Simulation summary

Crystal  Space group  System  Method  Remark  Result  measured
Ba6In4AsP7  P1  -  PBEsol  -  m_h* (harmonic average over directions) 0.358 m0; VRH shear modulus G 22.42 GPa; VRH Young's modulus 57.47 GPa; highest Γ-point phonon frequency of the simulation cell 311.8 cm^-1; ΔH_mix relative to Ba3In2P4 (C2/c) and Ba3In2As4 (C2/c) -3.113 meV per atom; Poisson's ratio ν_H in the Hill approximation 0.282  -
Al2Si  #129  -  vdW-DF3-opt1  -  atomic volume 17 Å³/atom  -
CrPb2  #139  -  r2SCAN  not the ground state; without LO-TO splitting  top zone-centre optical mode 143 cm^-1  -
In2Sc3P2N3  #12  -  HSE06  doubtful: it includes the strain energy of another functional's geometry  ΔH_mix relative to In2Sc3N5 (C2/m) and In2Sc3P5 (C2/m) 235.4 meV per atom  -
MgCdZnTe3  Imm2  -  r2SCAN  -  static ε_r 9  -
ordered Sn0.1Si0.9  #44  -  MS-B86bl  -  m_h* (harmonic average over directions) 0.290 m0  -
ramsdellite TiO2  Pnma  +1.2% biaxial strain in the (100) plane  PBEsol  -  atomic volume 11 Å³/atom  unstrained TiO2 (Pnma): volume 11.43 Å³/atom (diffraction)
AuIn2Ga  #160  -  PET-OMAD-S (machine-learned potential)  -  VRH shear modulus G 7.16 GPa; VRH Young's modulus 20.61 GPa; c11 68.68 GPa; c12 53.72 GPa; c13 48.82 GPa; c33 70.14 GPa  -